We ran RPBE on CsCl-type TmAu (Pm-3m) and found that its volume per atom is 23 Å3/atom. When it is measured, the volume is 21.80 Å³/atom (diffraction).
We ran PBE+U on CuMnO2 (C2/m) and found that its K0 is 103 GPa. Experiment gives it a bulk modulus of 116 GPa (monoclinic distorted delafossite, powder, synchrotron XRD in diamond anvil cell).
When LuCoC2 (Amm2) is calculated with PBE0, the lattice parameter a is 3.418 Å, the unit-cell parameter b is 4.417 Å and the unit-cell edge length c is 5.982 Å. Experimentally, it has a = 3.423, b = 4.489, c = 5.992 Å (orthorhombic CeNiC2-type, 298 K, Amm2 setting, single crystal XRD, on the paper's own axes).
We ran r²SCAN on KEuPSe4 (P2_1/m) and found that its magnetization M is 1.0 Bohr magnetons per atom.
We ran r²SCAN+U on CaFeSi2O6 (C2/c) and found that its c33 is 264 GPa, its c44 is 67.8 GPa and its c66 is 25.9 GPa.
When tolbachite (CuCl2) is calculated with BEEF-vdW, the volume per atom is 26 Å3/atom. As measured, it has a volume of 21.92 Å³/atom (diffraction).
We ran DFT-LDA on RbH2PO4 (I-42d) and found that its volume per atom is 12 Å3/atom. In the lab, RbH2PO4 (Fdd2) shows a volume of 13.04 Å³/atom (diffraction).
When tetragonal SrC2 (I4/mmm) is calculated with vdW-DF3-opt2, the volume per atom is 19 Å3/atom. Measurements on it find a volume of 19.09 Å³/atom (diffraction).
When CsBa2SnS4Cl (P2_1/c) (geometry optimized at the r²SCAN+rVV10 level) is calculated with LC-ωPBE, the computed energy gap is 8.9 eV. Measurements on CsBa2SnS4Cl (α, monoclinic) find a band gap of 2.6 eV.
We ran vdW-DF3-opt2 on hcp Mg (P63/mmc) and found that its lattice parameter a is 3.170 Å and its unit-cell edge length c is 5.207 Å. In experiments on it, a = 3.2, c = 5.2 Å (hexagonal, 293 K).
We ran QSGW on orthorhombic Ca2Ge (at the r²SCAN equilibrium geometry) and found that its computed Eg^dir is 1.03 eV.
When HgIn2S4 (Fd-3m) is calculated with vdW-DF3-opt2, the volume per atom is 23 Å3/atom. In experiments on it, the volume is 22.57 Å³/atom (diffraction).
We ran revPBE+D3 on GdAg2 (I4/mmm) and found that its volume per atom is 21 Å3/atom. In experiments on it, the volume is 21.84 Å³/atom (diffraction).
When SbSBr (Pnma) is calculated with vdW-DF-cx, the formation energy is -0.5 eV per atom.
When Ta3N5 (Cmcm) is calculated with RPBE, the frequency of the highest optical mode at Γ with LO–TO splitting is 903 cm^-1.
When anglesite (PbSO4) (Pnma) (on the r2SCAN+D4 structure) is calculated with r²SCAN (remark: of the electrons alone, at long wavelengths), the refractive index n is 1.88 and the birefringence magnitude is 0.0179. Experiment gives it a refractive index of 1.87 (anglesite, at 589 nm) and a size of the birefringence of 0.017 (anglesite, single crystal, at 589 nm, natural gem crystal).